In2Al2PAs3 in P3m1 by HSE06 => formation energy -0.47 eV per atom
In3GaSe4 in R3m by HSE06+D3(BJ) => bulk modulus 34 GPa
NaTlSe2S in Cm by r²SCAN => lattice constant a 8.955 Å, lattice constant b 7.409 Å, lattice constant c 4.529 Å, density 4.871 g/cm³, mean distance to the nearest neighbour 2.570 Å, β of the conventional cell 108.8 °
Hg2InAlCl4 in Cm by r²SCAN => lowest optical phonon at the zone centre (negative if imaginary) 11.66 cm⁻¹, mean electronic relative permittivity 4.846, long-wavelength refractive index (mean over directions) 2.201
Al6As5Sb in #156 by PET-MAD-S 1.6 (machine-learned potential) (remark: without LO-TO splitting) => highest zone-center phonon frequency 385 cm⁻¹
KAgF2 in #194, +3% biaxial strain in the (11-20) plane by r²SCAN => energy relative to the unstrained cell 5.539 meV/atom, mean in-plane stress, positive in tension 1.861 GPa
CaPtPb2O6 in Cmmm, +4.5% uniaxial strain along [100], other dimensions held by PBEsol => energy relative to the unstrained cell 18.09 meV/atom, uniaxial stress, positive in tension 8.655 GPa
PbO in Pnma, -3% biaxial strain in the (100) plane by r²SCANh => calculated band gap 2.51 eV [expt.: unstrained PbO (α-PbO litharge, tetragonal, P4/nmm): band gap = 1.92 eV]
Na2SO4 in #121 by r²SCAN => volume 15.9 Å³ per atom [expt.: Na2SO4 (Cmcm): volume = 12.57 Å³/atom (diffraction)]
Sb2ZrO5 in #36 by PBEsol (remark: without LO-TO splitting) => highest zone-center phonon frequency 798 cm⁻¹
ordered La3As1.5P0.5 in #8, +1.5% uniaxial strain along [100], other dimensions held by BEEF-vdW => density of states within about 0.2 eV of the Fermi level 0.881 states/eV per atom, energy relative to the unstrained cell 1.353 meV/atom, uniaxial stress, positive in tension 0.862 GPa
KTlI2 in R3m, +4.5% uniaxial strain along [11-20] by WC => lowest optical phonon at the zone centre (negative if imaginary) 45.83 cm⁻¹